Calculated properties

- Sr2HfNbO6 (space group P4/mmm): DFT (PBEsol) a 4.058 angstrom, length of lattice vector c 8.129 angstrom, mass density 6.732 g/cm^3, mean nearest-neighbor separation 2.188 angstrom, avg. distance from Hf to its 6 NNs 2.039 angstrom
- alumina (space group R3m), (11-20) surface plane, 7.5 Å film: r2SCAN meta-GGA valence band maximum below the vacuum level 6.95 eV
- Ti3Co2PtGeSi2 (space group Amm2): DFT (PBEsol) atomic volume 13.5 Å³/atom
- AlNO4 (space group P21): DFT (PBEsol) atomic volume 11.1 Å³/atom
- Cd2STe (space group P3m1), (11-20) surface plane, 4.3 Å film: PET-OMAD-S (machine-learned potential) surface energy σ 0.21 J/m^2
- wurtzite boron phosphide (space group P63mc), (10-10) surface plane, 11.1 Å film: HSE06@PBE calculated E_g (direct) 2.300 eV [measured: BP (F-43m): smallest direct gap 4.25 eV (film, photo- and electroreflectance)]
- MgCd3S2Te2 (space group R3m), (11-20) surface plane, 10.8 Å film: DFT (PBEsol) surface energy σ 0.28 J/m^2
- tungsten disulfide, 2D sheet: DFT (PBE) valence band maximum below the vacuum level 5.72 eV
- La3Si2 (space group P4/mbm): DFT-LDA density of electronic states g(E) within roughly 0.4 eV on either side of the Fermi level 1.039 states/eV per atom
- RuAl2 (space group I4/mmm), (110) surface plane, 13.4 Å film: DFT (PBE) calculated band gap 0.00 eV [measured: bulk RuAl2 (Fddd): band gap 0.3 eV (polycrystal, 95% dense, Arrhenius fit of resistivity above 500 K)]
- TiGeSi (space group F222), (110) surface plane, 6.3 Å film: optB86b-vdW (remark: doubtful: it includes the strain energy of another functional's geometry) surface energy σ 1.84 J/m^2
- CV2 (space group P-3m1), neutral H interstitial, under +2.25% of biaxial strain in the (0001) plane, 27-atom cell, C-rich: DFT (PBE) (remark: doubtful: it includes the strain energy of another functional's geometry) defect formation enthalpy ΔH_f -0.53 eV
- titanium disulfide (space group P-3m1), 2D sheet, 5 layers: DFT-LDA density of electronic states g(E) within roughly 0.2 eV on either side of the Fermi level 0.198 states/eV per atom
- ScAlN2 (space group P3m1), (11-20) surface, 8.3 Å film: DFT (PBE) (remark: doubtful: it includes the strain energy of another functional's geometry) surface energy σ 1.51 J/m^2
- β-RuP4 (space group P-1), neutral Ru vacancy (site 1 of 2), 30-atom cell, P-rich: PW91 (remark: doubtful: it includes the strain energy of another functional's geometry) defect formation enthalpy ΔH_f 1.92 eV
- InAl2N3 (space group Cm), neutral N vacancy (site 3 of 6), 36-atom cell: WC (remark: doubtful: the moment doesn't fit the electron count, so bands are partly filled on this k-mesh) cell spin magnetic moment 0.630 μ_B, maximum site-projected spin moment 0.023 μ_B
- BiSbSeTe2 (space group Cm): r2SCAN meta-GGA avg. distance from Se to its 3 NNs 2.937 angstrom
- hcp cobalt, (10-10) surface plane, 8.6 Å film: DFT (PBE) mean nearest-neighbor separation 2.439 angstrom, vertical distance between the film's topmost and bottommost nuclei 7.019 angstrom, shortest interatomic contact 2.421 angstrom
- SbPbAsO6 (space group P312): MACE-MPA-0 (machine-learned potential) elastic constant C44 35.89 GPa, ν_VRH 0.294, polycrystalline P-wave velocity 5.007 km s⁻¹, aggregate shear-wave velocity V_S 2.703 km s⁻¹, Debye temperature derived from elastic moduli 370.3 K
- spinel tin nitride, neutral N vacancy, 28-atom cell: rSCAN (remark: doubtful) cell spin magnetic moment 0.333 μ_B, maximum site-projected spin moment 0.043 μ_B
- Al2NP (space group R3m), (11-20) surface plane, 6.9 Å film: DFT (PBEsol) mean nearest-neighbor separation 1.971 angstrom, vertical distance between the film's topmost and bottommost nuclei 6.326 angstrom, shortest interatomic contact 1.821 angstrom
- platinum (space group Fm-3m): DFT (PBEsol) density of electronic states g(E) within roughly 0.4 eV on either side of the Fermi level 1.488 states/eV per atom, directionally averaged bare plasma frequency 8.919 eV, mean ρ_0 × λ over crystal directions 3.443 10⁻¹⁶ Ω m² [measured: plasma energy 5.15 eV (Drude fit by eye to infrared optical constants)]
- 2H-aluminum phosphide, (10-10) surface plane, 16.7 Å film: DFT (PBE) electron affinity χ 3.85 eV
- RhF3 (space group R-3c): DFT (PBEsol) calculated band gap 0.81 eV
- L12 Ni3Fe (space group Pm-3m): vdW-DF-C09 net magnetic moment μ 1.17 μ_B/atom [measured: saturation moment per atom 1.2 μB (Cu3Au type, ordered, approximate)]
- bcc Fe (space group Im-3m), (111) surface, 14.6 Å film: revPBE density of electronic states g(E) within roughly 0.2 eV on either side of the Fermi level 1.062 states/eV per atom, electron spin polarization in an energy window around E_F 27.34 %, maximum site-projected spin moment 2.745 μ_B
- Zn6SeS2Te3 (space group P31m): DFT (PBEsol) conduction-band effective mass 0.11 m0
- HfTiS4 (space group P2/m), 2D sheet, 1 layer: r2SCAN+D3(BJ) energy of cleavage 0.37 J/m^2
- ScIn2AlO6 (space group R3), Sn substituting for Sc, 1 in 4: DFT (PBEsol) a 5.295 angstrom, length of lattice vector c 14.15 angstrom, mean dopant–neighbour distance over the 6 closest atoms 2.104 angstrom, ΔV_atom/V_atom 1.438 %
- zirconium silicate (space group F-43m): HSE06@PBE calculated band gap 6.48 eV [measured: ZrSiO4 (body-centred tetragonal, I41/amd): band gap 6.5 eV (approximate experimental value)]
- germanium disulfide-II, (110) surface plane, 9.8 Å film: PET-OMat-S (machine-learned potential) surface energy σ 0.46 J/m^2
- zirconium nitride (space group P63/mmc), P atom occupying a N lattice site, 25% P: DFT-LDA density of electronic states g(E) within roughly 0.4 eV on either side of the Fermi level 0.441 states/eV per atom